Calculated properties

GGA-PBE gives Ir a bulk modulus K of 348 GPa. Experiment gives Ir (Fm-3m) a bulk modulus of 370 GPa (polycrystal, 298 K).

PET-OMAD-S (machine-learned potential) predicts that tetragonal TlInTe2 [I4/mcm] has an atomic volume of 31.5 Å3/atom. In the lab, TlInTe2 (I4/mcm) shows a volume of 32.28 Å³/atom (diffraction).

PBE0 predicts that cubic BN [F-43m, #216] (+1% biaxial strain in the (001) plane) has a calculated direct band gap of 10.99 eV. Experiment gives BN (hexagonal (layered), P63/mmc) a smallest direct gap of 6.42 eV (film, 300 K, photocurrent excitation spectroscopy).

MACE-MPA-0 (machine-learned potential) predicts that RhAl [Pm-3m] (on the lattice of NiAl) (remark: without LO-TO splitting) has an ω_max(Γ) of 360 1/cm.

GGA-PBE predicts that Sc2InGaO6 [R3] has a calculated band gap of 3.82 eV.

GFN1-xTB (tight binding) gives monoclinic CSi7 [Cm, #8] (+1.5% biaxial strain in the (001) plane) a calculated band gap of 0.00 eV.

PBE+U gives cubic CaCo3Ti4O12 [Im-3, #204] an atomic volume of 10.5 Å3/atom.

PET-OMAD-S (machine-learned potential) predicts that rhombohedral In2Al2NSb3 [R3m, #160] has an atomic volume of 26.3 Å3/atom.

GGA-PBE predicts that CuGaTe2 [R3m] (on the lattice of CuAlTe2) has a calculated band gap of 0.00 eV. In the lab, unstrained CuGaTe2 (I-42d) shows a band gap of 1.2 eV.

PET-OMat-S (machine-learned potential) predicts that rhombohedral PbSi5N8 [R-3m, #166] has a bulk modulus K of 224 GPa.

PET-OMat-S (machine-learned potential) predicts that tetragonal Sr2GaTaO6 [I4/m, #87] (-2% uniaxial strain along [001]) has an atomic volume of 12.6 Å3/atom. Measurements on unstrained Sr2GaTaO6 (I4/m) find a volume of 12.27 Å³/atom (298 K, diffraction).

HSE06@PBE predicts that orthorhombic BaTeSe [Fmmm, #69] has a calculated band gap of 1.11 eV.

r²SCAN gives delafossite CuInO2 [R-3m] (+0.75% biaxial strain in the (0001) plane) (remark: without LO-TO splitting) an ω_max(Γ) of 669 1/cm. Experimentally, unstrained CuInO2 (3-layer polytype, R-3m) has a highest zone-centre phonon of 678 cm⁻¹ (powder, Raman).

r²SCAN predicts that rock-salt ZrN [Fm-3m, #225] (-2.4% uniaxial strain along [110]) has an electronic density of states near the Fermi level (within about 0.2 eV) of 0.314 states/eV per atom, a mean carrier speed at the Fermi energy of 10.45 10⁵ m/s, an elastic strain energy of 7.550 meV/atom and an applied uniaxial stress (σ > 0 for tension) of -8.405 GPa.

GGA-PBEsol predicts that monoclinic CsSrCl3 [Cm, #8] (+1.5% uniaxial strain along [100]) has an average electron effective mass of 0.41 m₀.

PET-MAD-S 1.6 (machine-learned potential) gives trigonal Cd3SSe2 [P-3m1, #164] a formation energy of -0.68 eV atom⁻¹.

GGA-PBE gives RbTlBi2O4 [C2] (-2% uniaxial strain along [100]) (remark: doubtful) a lattice parameter b of 10.30 Å and a c lattice constant of 5.883 Å.

HSE predicts that cubic K2TeCl6 [Fm-3m, #225] has a calculated band gap of 3.28 eV.

PBE+U predicts that monoclinic Na2V2O3F2 [C2/m, #12] has a magnetization M of 0.00 μB/atom.

GGA-PBEsol predicts that TaNbO5 [I4mm] (remark: doubtful) has a directional harmonic mean hole mass ⟨1/mh*⟩⁻¹ of 1.463 m₀.

HSE06@PBE gives a 2D sheet of W3MoS8 an IP of 5.92 eV.

EAM (force field) gives cubic Mo2Al [Fm-3m, #225] a polycrystalline longitudinal sound velocity of 5.407 km s⁻¹, a vt (polycrystal) of 2.182 km s⁻¹ and a θD^el of 277.5 K.

GGA-PBE predicts that trigonal CoNiAs2 [P-3m1, #164] (-2.4% uniaxial strain along [11-20]) has a cell parameter a of 3.619 Å, a c lattice constant of 5.042 Å, a density ρ of 7.912 g/cm³, a mean nearest-neighbour (NN) spacing of 2.409 Å, a shortest bond length from Ni to its first coordination sphere of 2.446 Å and a longest Ni–X distance (X = first-shell neighbor) of 2.521 Å.

PBE+D3(BJ) predicts that rhombohedral PtTe [R-3m, #166] (+3% uniaxial strain along [1-100], other dimensions held) has an electronic density of states near the Fermi level (within about 0.2 eV) of 0.480 states/eV per atom, a mean carrier speed at the Fermi energy of 7.967 10⁵ m/s, an elastic strain energy of 8.795 meV/atom and an applied uniaxial stress (σ > 0 for tension) of 4.149 GPa.